DFT results

At the GGA-PBEsol level, Pb$_4$P in I4/mmm shows an atomic volume of 27.1 Å^3/atom.
According to PET-MAD-S 1.6+D3(BJ) (machine-learned potential), Sn$_3$S$_2$Se$_4$ in R3 (at 1.5 GPa) has an atomic volume of 24.0 Å^3/atom.
According to r2SCAN+D3(BJ), Ag$_2$CuSn in I-4m2 (remark: doubtful: it includes the strain energy of another functional's geometry) has a ΔE$_f$ of 0.10 eV/atom.
At the r²SCAN level, MgVGeO5 in P-1 shows a magnetic moment per atom of 0.12 μB/atom.
According to r²SCAN, In$_2$MnF$_4$ in I4/mmm has an atomic volume of 17.2 Å^3/atom.
At the GGA-PBEsol level, Rb$_2$AuGaCl$_6$ in Fm-3m shows a D$_{calc}$ of 4.229 g/cm³, a mean distance to the closest neighbouring atom of 2.660 Å, a unit-cell edge length a of 10.07 Å and a mean first-shell distance at the Cl site of 2.407 Å.
According to LDA, HfZrVTe6 in P3m1 has a magnetic moment per atom of 0.12 μB/atom.
At the GGA-PBE level, PdNiSi in F-43m shows an atomic volume of 14.7 Å^3/atom.
According to MACE-MPA-0 (machine-learned potential), ordered Sn$_{0.2}$Si$_{0.3}$Ge$_{0.5}$ in I-4m2 (-1.2% biaxial strain in the (001) plane) has an atomic volume of 24.1 Å^3/atom.
At the SCAN level, CrO in P4$_2$/mmc (+1.6% biaxial strain in the (001) plane) shows an atomic volume of 11.7 Å^3/atom.
At the r²SCAN level, willemite-II Si$_3$N$_4$ (+2% uniaxial strain along [111]) shows a strain energy of 6.266 meV atom⁻¹ and a uniaxial tensile stress (negative in compression) of 10.43 GPa.
At the rev-vdW-DF2 level, ScBN2 in Pmmn shows a D$_{calc}$ of 3.627 g/cm³, a mean distance to the closest neighbouring atom of 1.661 Å, a unit-cell edge length a of 2.833 Å, a unit cell dimension b of 4.713 Å, a length of lattice vector c of 5.745 Å and a mean bond length between the Sc site and its 3 nearest neighbours of 2.061 Å.
According to PET-OMAD-S (machine-learned potential), Au$_3$CuSn$_4$ in C2/m (-2% biaxial strain in the (001) plane) has an atomic volume of 21.1 Å^3/atom.
According to r²SCAN, KCaSnNbO$_6$ in F-43m has a calculated VBM–CBM gap of 3.92 eV.
According to GGA-PBE, ordered Hg$_{0.5}$Zn$_{0.5}$S in P3m1 (+2% uniaxial strain along [11-20], other dimensions held) has a mean distance to the closest neighbouring atom of 2.455 Å, a shortest S–X distance (X in the first shell) of 2.360 Å and a maximum first-shell bond length around sulfur of 2.580 Å.
At the vdW-DF-C09 level, Cu2O in Pn-3m shows an atomic volume of 12.8 Å^3/atom. In experiments on Cu2O (Pn-3m), the volume is 12.97 Å³/atom (diffraction).
At the GGA-PBEsol level, CrMn$_3$Zn$_4$ in P4/mmm (remark: not the ground state) shows an atomic volume of 12.9 Å^3/atom.
At the r2SCAN+D3(BJ) level, ordered Cs$_{0.5}$K$_{0.5}$GeBr$_3$ in Pm (-3% uniaxial strain along [100], other dimensions held) shows a strain energy of 2.899 meV atom⁻¹ and a uniaxial tensile stress (negative in compression) of -0.872 GPa.
According to r²SCAN, fcc Pt has an atomic volume of 15.3 Å^3/atom. As measured, it has a volume of 15.09 Å³/atom (diffraction).
At the r²SCAN level, ordered Ge$_{0.5}$Si$_{0.5}$O$_2$ in Cmmm (+0.8% biaxial strain in the (001) plane) shows an atomic volume of 8.7 Å^3/atom.
According to WC, Heusler Rh$_2$MnSn has a magnetic moment per atom of 1.18 μB/atom. As measured, it has a saturation moment per atom of 0.775 μB (L21, spontaneous magnetisation at 4.2 or 5 K).
According to GGA-PBEsol, In$_3$Br$_2$I in P-6m2 has a D$_{calc}$ of 4.912 g/cm³, a mean distance to the closest neighbouring atom of 3.273 Å, a unit-cell edge length a of 4.449 Å, a length of lattice vector c of 12.45 Å and a mean bond length between the In site and its 6 nearest neighbours of 3.303 Å.
At the r²SCAN level, RbHgCl$_3$ in Pm-3m shows a D$_{calc}$ of 4.391 g/cm³, a mean distance to the closest neighbouring atom of 2.866 Å, a unit-cell edge length a of 5.294 Å and a mean bond length between the Rb site and its 12 nearest neighbours of 3.744 Å. Experiment gives RbHgCl3 (Pm-3m) a = 5.219 Å (cubic).
At the r²SCAN level, Hf$_2$TiN$_3$ in Immm shows a N(E) within ~0.2 eV of E$_F$ of 0.377 states/eV per atom.